{"formula": "ditungsten nitride", "sg": "I41/amd, tetragonal", "xc": "GGA-PBE", "calculated band gap [eV]": 0.00}
{"formula": "Zr2TiSe6", "case": "2D sheet", "xc": "HSE", "remark": "doubtful: the step to a band edge, which was taken from another method's bands, may not hold here", "electron affinity [eV]": 5.03}
{"formula": "Ge7Si3", "sg": "R3m, rhombohedral", "case": "(10-10)-plane biaxial strain: -0.8%", "xc": "GFN1-xTB (tight binding)", "energy relative to the unstrained cell [meV/atom]": 1.328, "mean in-plane stress, positive in tension [GPa]": -1.129}
{"formula": "Sc3AlIn2N6", "sg": "P31m", "xc": "r²SCAN", "remark": "without LO-TO splitting", "top optical phonon [cm⁻¹]": 658}
{"formula": "Li3VS4", "sg": "P-43m", "xc": "BLYP", "Poisson's ratio (Hill average)": 0.250, "longitudinal speed of sound in a polycrystal [km/s]": 3.634, "transverse speed of sound in a polycrystal [km/s]": 2.098, "elastic Debye temperature [K]": 226.5}
{"formula": "Pb3NSb", "sg": "Pm-3m, cubic", "xc": "LDA", "lowest optical phonon at the zone centre (negative if imaginary) [cm⁻¹]": -149.3}
{"formula": "Al3As2Sb", "sg": "Cm, monoclinic", "case": "(001)-plane biaxial strain: +3%", "xc": "LDA", "hole mass (harmonic mean over directions) [m_e]": 0.192, "energy relative to the unstrained cell [meV/atom]": 15.51, "mean in-plane stress, positive in tension [GPa]": 3.274}
{"formula": "La2ScAlO6", "sg": "R-3, rhombohedral", "case": "(0001)-plane biaxial strain: +1.6%, cell clamped out of plane", "xc": "BLYP", "mean electron mass [electron masses]": 2.92}
{"formula": "MgCdF4", "sg": "Cmmm, orthorhombic", "case": "(001)-plane biaxial strain: -0.5%", "xc": "GGA-PBEsol", "energy relative to the unstrained cell [meV/atom]": 0.452, "mean in-plane stress, positive in tension [GPa]": -0.703}
{"formula": "Li2TaNbO6", "sg": "Amm2, orthorhombic", "xc": "GGA-PBEsol", "hole mass (harmonic mean over directions) [m_e]": 3.228}
{"formula": "SnSiO4", "sg": "F-43m, cubic", "xc": "GGA-PBEsol", "mean electron mass [electron masses]": 0.49}
{"formula": "Pb2BiTaO6", "sg": "Pmm2, orthorhombic", "xc": "rev-vdW-DF2", "hole mass (harmonic mean over directions) [m_e]": 1.415}
{"formula": "WMo2", "sg": "P-3m1", "case": "-0.5% biaxial strain in the (0001) plane", "xc": "r²SCAN", "volume [Å³ per atom]": 15.7}
{"formula": "Zr2W2C3", "sg": "R3m, rhombohedral", "case": "(0001)-plane biaxial strain: +1%", "xc": "WC", "density of states within about 0.2 eV of the Fermi level [states/eV per atom]": 0.469}
{"formula": "TaNbN", "sg": "P4/nmm, tetragonal", "case": "uniaxially strained by +1.6% along [110]", "xc": "GGA-PBEsol", "calculated band gap [eV]": 0.00}
{"formula": "SrZnAsI", "sg": "Pmm2", "xc": "GGA-PBEsol", "lattice constant a [Å]": 4.328, "lattice constant b [Å]": 5.118, "lattice constant c [Å]": 6.705, "density [g/cm³]": 3.967, "mean distance to the nearest neighbour [Å]": 2.721}
{"formula": "scandium aluminate", "sg": "R3c, rhombohedral", "case": "(0001)-plane biaxial strain: +1.6%, cell clamped out of plane", "xc": "PET-MAD-S 1.6 (machine-learned potential)", "energy relative to the unstrained cell [meV/atom]": 8.393, "mean in-plane stress, positive in tension [GPa]": 8.367}
{"formula": "Ag5HgSbO6", "sg": "P-31c, trigonal", "case": "(11-20)-plane biaxial strain: -3.6%", "xc": "r²SCAN", "energy relative to the unstrained cell [meV/atom]": 16.74, "mean in-plane stress, positive in tension [GPa]": -4.796}
{"formula": "Zr10AlGaSi6", "sg": "P-31m", "xc": "r²SCAN", "density of states within about 0.4 eV of the Fermi level [states/eV per atom]": 0.553}
{"formula": "HgZn4Te5", "sg": "I-4, tetragonal", "xc": "r²SCAN", "calculated band gap [eV]": 1.26}
{"formula": "Ti4C3N", "sg": "Pm-3m, cubic", "xc": "GGA-PBEsol", "lattice constant a [Å]": 4.271, "density [g/cm³]": 5.149, "mean distance to the nearest neighbour [Å]": 2.135}
{"formula": "Pd3La3TlGa2", "sg": "P-6, hexagonal", "xc": "r²SCAN", "remark": "doubtful: it includes the strain energy of another functional's geometry", "energy of formation [eV per atom]": -0.67}
{"formula": "aluminum sulfide", "sg": "R-3c, rhombohedral", "experiment": "Al2S3 (α, P61): band gap = 4.1 eV (300 K)", "xc": "GGA-PBEsol", "calculated smallest direct gap [eV]": 2.680}
{"formula": "titanium dioxide(B)", "sg": "C2/m, monoclinic", "experiment": "TiO2 (P42/mnm): volume = 10.40 Å³/atom (diffraction)", "xc": "rigid-ion Morse (force field)", "remark": "doubtful: it relaxed to a cell whose proportions differ from the given one's by over 8%", "volume [Å³ per atom]": 12.3}
{"formula": "NbVO5", "sg": "Cm", "case": "-1.2% biaxial strain in the (001) plane", "xc": "GGA-PBEsol", "lattice constant a [Å]": 12.15, "lattice constant b [Å]": 3.657, "lattice constant c [Å]": 4.029, "density [g/cm³]": 4.153, "mean distance to the nearest neighbour [Å]": 1.761, "shortest distance from Nb to its first shell of neighbours [Å]": 1.774}
{"formula": "Nb4Zn3Al6Si3", "sg": "Pmm2", "case": "+1% biaxial strain in the (010) plane", "xc": "MACE-MPA-0 (machine-learned potential)", "energy relative to the unstrained cell [meV/atom]": 2.130, "mean in-plane stress, positive in tension [GPa]": 2.241}
{"formula": "Ga4Sb3N", "sg": "P-43m", "xc": "r²SCAN", "energy of formation [eV per atom]": -0.01}
{"formula": "beta-Zn2V2O7", "sg": "C2/m", "case": "+2% biaxial strain in the (010) plane", "experiment": "unstrained Zn2V2O7 (C2/m): volume = 12.71 Å³/atom (diffraction)", "xc": "GGA-PBEsol", "volume [Å³ per atom]": 12.2}
{"formula": "ScGaO3", "sg": "R3c", "xc": "GW (G0W0 from PBEsol)", "calculated band gap [eV]": 5.65}
{"formula": "strontium lanthanum aluminate", "sg": "I4mm, tetragonal", "experiment": "SrLaAlO4 (tetragonal, I4/mmm): density = 5.93 g/cm³", "xc": "GGA-PBEsol", "lattice constant a [Å]": 3.755, "lattice constant c [Å]": 12.42, "density [g/cm³]": 6.021, "mean distance to the nearest neighbour [Å]": 2.076}
{"formula": "Sc2H3P3O9", "sg": "P63/m", "case": "+0.75% biaxial strain in the (0001) plane", "xc": "HSE", "calculated band gap [eV]": 6.64}
{"formula": "Pt4GeSi3", "sg": "Pm", "case": "+1.6% uniaxial strain along [010], other dimensions held", "xc": "WC", "density of states within about 0.2 eV of the Fermi level [states/eV per atom]": 0.250}